Computed values

Q: What does r2SCAN meta-GGA give for PbNa2Sb2 (Ibam)?
A: The average volume per atom is 34.8 Å³ per atom.

Task: estimate the GGA-PBEsol result for Ca2SeS2 (C2/m) (remark: without LO-TO splitting).
Answer: highest Γ-point phonon frequency 269 cm^-1

Task: estimate the r2SCAN+D3(BJ)-ATM result for orthorhombic TaLaO4 (-2.4% biaxial strain in the (010) plane).
Answer: mean high-frequency relative permittivity 4.679 and orientationally averaged refractive index in the long-wavelength limit 2.163
When unstrained TaLaO4 (monoclinic P21/c) is measured, the electronic permittivity is 4.63 (ceramic, 300 K, infrared reflectivity fit).

Q: What does MACE-MPA-0 (machine-learned potential) give for Hg4SeTe3 (P3m1)?
A: The modulus of rigidity (Hill average) is 13.04 GPa, the E_VRH is 34.88 GPa, the stiffness matrix element C11 is 56.59 GPa, the stiffness matrix element C12 is 31.69 GPa, the stiffness matrix element C13 is 21.99 GPa and the stiffness matrix element C33 is 57.29 GPa.

Q: What does RPA@r2SCAN give for IrLiS2 (P-3m1)?
A: The formation energy per atom is -0.91 eV per atom.

Q: What does MACE-MPA-0 (machine-learned potential) give for InAg2PdCo (P3m1)?
A: The lowest optical phonon frequency at Γ (imaginary shown as negative) is 67.70 cm^-1.

Q: What does DFT-LDA give for Mg2Pt4Y3Ca (C2)?
A: The calculated electronic band gap is 0.00 eV.

Q: What does SevenNet-0 (machine-learned potential) give for LaAcNa2Se4 (P2/m) (remark: without LO-TO splitting)?
A: The highest Γ-point phonon frequency is 152 cm^-1.

Task: estimate the GGA-PBEsol result for Al4GaAs4Sb (I-4m2) (remark: doubtful).
Answer: mean high-frequency relative permittivity 11.09, average κ_L at 300 K 27.14 W/(m·K), κ_L perpendicular to c at 300 K 31.54 W/(m·K), orientation-averaged phonon thermal conductivity at 300 K for isotopically pure material 27.43 W/(m·K) and orientationally averaged refractive index in the long-wavelength limit 3.330

Q: What does r2SCAN meta-GGA give for BaN6 (Fddd)?
A: The formation energy per atom is -0.23 eV per atom.
In the lab, BaN6 (P21/m) shows a formation enthalpy of -22.2 kJ/mol (298 K).

Task: estimate the GGA-PBEsol result for InFe2B2 (Cmmm) (on the lattice of Fe2AlB2).
Answer: near-Fermi-level density of states (DOS, window half-width ≈ 0.2 eV) 0.637 states/eV per atom, spin polarization around the Fermi energy -36.39 % and maximum local spin moment 0.738 μ_B

Task: estimate the r2SCAN meta-GGA result for PbZrCaSrO6 (R3) (remark: without LO-TO splitting).
Answer: highest Γ-point phonon frequency 710 cm^-1